Calculated properties

| Formula | Space group | System | expt. | Functional | Remark | Result |
|---|---|---|---|---|---|---|
| GaFeO3 | No. 155 | (11-20) biaxial strain, ε = -1.2% | unstrained GaFeO3 (Pna21): ordered moment = 3.9 μB (for Fe, Fe1 site) | GGA-PBE | not the ground state | maximum site-projected spin moment 4.029 μB; strain energy Es 3.014 meV/atom; avg. in-plane stress (+ = tension) -3.706 GPa |
| ZrMoN2 | P-3m1 | - | - | PET-MAD-S 1.6 (machine-learned potential) | - | E_form -1.0 eV/atom |